MgThV2O8 in P21 / r2SCAN+U / volume 12.7 Å³/atom
ZnInPS in R3m / DFT (r2SCAN) / formation energy -0.61 eV/atom
wurtzite boron nitride / r2SCAN+rVV10 / density 3.50 g/cm³ / energy above competing phases 42 meV/atom / cohesive energy 6.92 eV/atom; vs lab value: density 3.49 g/cm³ (wurtzite, calculated from X-ray data); BN (phase not stated): cohesive energy 6.68 eV per atom (heats of formation)
CsSbTe4 in P21/c / hybrid DFT (HSE06) / calculated least direct gap 1.50 eV / calculated band gap with spin-orbit coupling 1.28 eV
Li2NiSi in F-43m, compare: mixture / LDA against the same mixture relaxed again / energy in LDA above the mixture of its competing phases 29 meV per atom
nitrosonium hexafluoroarsenate ((NO)(AsF₆)) in R3, No. 146 / r2SCAN+rVV10 / formation energy -1.80 eV/atom
Ag₂Pb₂SeTe₂ in R3̄m, No. 166 / hybrid DFT (HSE06) / calculated band gap 1.00 eV
In2Ga3O6N in Pmma / DFT (r2SCAN) / formation energy -1.73 eV/atom
AlF₉Hg₃Sn₂(101̄) in C2/m, No. 12 / DFT (r2SCAN) / surface energy 0.07 J/m2
Fe5Co2Sn in R-3m / DFT (r2SCAN) / volume 12.4 Å³/atom
HgAsO3 in P-31m / TASK / calculated excess of the least direct gap over the band gap in TASK 0.19 eV
NbIn4 in Im-3m / DFT (r2SCAN) / spin polarisation of the current, negative for the minority spin 0.00 % / lowest plasma frequency of any direction 2.76 eV / highest plasma frequency of any direction 2.76 eV / resistivity times mean free path 34.3 10⁻¹⁶ Ω m² / resistivity times mean free path, along the best axis 34.3 10⁻¹⁶ Ω m² / resistivity times mean free path, along the worst axis 34.3 10⁻¹⁶ Ω m²
metamunirite (sodium metavanadate) / hybrid DFT (HSE06) / calculated band gap 4.68 eV; vs lab value: NaVO3 (C2/c): band gap 3.1 eV (powder, 295 K, diffuse reflectance)
CaCo₃O₁₃P₃ in P2₁/m, No. 11 / r2SCAN+U (remark: without scattering by spins) / lattice thermal conductivity along a at 300 K by the Boltzmann equation in r2SCAN+U 1.48 W/(m K) / lattice thermal conductivity along b at 300 K by the Boltzmann equation in r2SCAN+U 2.64 W/(m K) / lattice thermal conductivity along c at 300 K by the Boltzmann equation in r2SCAN+U 1.75 W/(m K) / lattice thermal conductivity in its best direction at 300 K by the Boltzmann equation in r2SCAN+U 2.64 W/(m K) / mean lattice thermal conductivity with one isotope of each element at 300 K by the Boltzmann equation in r2SCAN+U 1.96 W/(m K)
Al₄C₄Si in P6₃mc, No. 186, temperature: 300 / Boltzmann equation in PET-MAD, on a structure that the potential relaxed and DFT didn't / mean lattice thermal conductivity at 300 K by the Boltzmann equation in a learned potential 18.93 W/(m K) / lattice thermal conductivity in its best direction at 300 K by the Boltzmann equation in a learned potential 21.75 W/(m K) / lattice thermal conductivity in its worst direction at 300 K by the Boltzmann equation in a learned potential 13.31 W/(m K) / ratio of the best direction's lattice thermal conductivity to the worst's at 300 K by the Boltzmann equation in a learned potential 1.63 / mean lattice thermal conductivity with one isotope of each element at 300 K by the Boltzmann equation in a learned potential 19.03 W/(m K) / mean width of the phonons, as a share of their frequency, at 300 K by the Boltzmann equation in a learned potential 1.30 %
Ge₅La in Immm, No. 71 / DFT (r2SCAN) / net magnetic moment 0.00 μB/atom